Calculated properties

When Ca4ZnCu5Ga2 (Amm2) is calculated with DFT-HSE06, the average DOS within approximately ±0.4 eV of the Fermi level is 0.336 states/eV per atom. When Pb2Mg2SnSe5 (R3m) is calculated with DFT-PBEsol, the V/N is 24.9 A^3/atom. When Ba2CdO3 (I4/mmm) is calculated with TASK, the computed electronic band gap is 2.88 eV. We ran PBEsol+DMFT on Co2PtNi (Amm2) and found that its largest lasting magnetic moment of any d shell in the paramagnetic regime is 1.092 μB, its largest equal-time local magnetic moment of any d shell is 1.714 μB and its quasi-particle mass in units of the bare band mass is 2.377. When HfGeO4 (I4_1/amd) is calculated with DFT-HSE06, the V/N is 11.6 A^3/atom. Measurements on HfGeO4 (I41/a) find a volume of 10.34 Å³/atom (diffraction). We ran WC on IrCoPb2 (P4/mmm) and found that its average DOS within approximately ±0.2 eV of the Fermi level is 0.853 states/eV per atom, its avg. Fermi velocity v_F is 3.082 10⁵ m/s, its spin polarization near the Fermi level is -28.18 % and its largest on-site spin moment is 1.189 μB. When Mg3Dy (Fm-3m) is calculated with DFT (LDA) (remark: not the ground state), the computed electronic band gap is 0.00 eV. When Pt5ZnAl2 (Cmmm) (on the lattice of Ni5ZnAl2) is calculated with AM05, the average DOS within approximately ±0.2 eV of the Fermi level is 0.121 states/eV per atom. When Ag5Sn (Amm2) is calculated with PET-MAD-S 1.6 (machine-learned potential) (remark: without LO-TO splitting), the highest phonon wavenumber at q = 0 (without LO–TO splitting) is 156 cm^-1. We ran OFR2 on SrCa3Co2Ag2N2 (Fmmm) (remark: doubtful) and found that its average DOS within approximately ±0.2 eV of the Fermi level is 0.491 states/eV per atom. When NiZn13 (C2/m) is calculated with DFT-PBEsol (remark: without LO-TO splitting), the highest phonon wavenumber at q = 0 (without LO–TO splitting) is 252 cm^-1. When Sn2H2Cl4 (P2_1/c) is calculated with r2SCAN+rVV10, the shortest H nearest-neighbour distance is 1.699 Å and the maximum distance from H to its first-shell neighbors is 1.699 Å.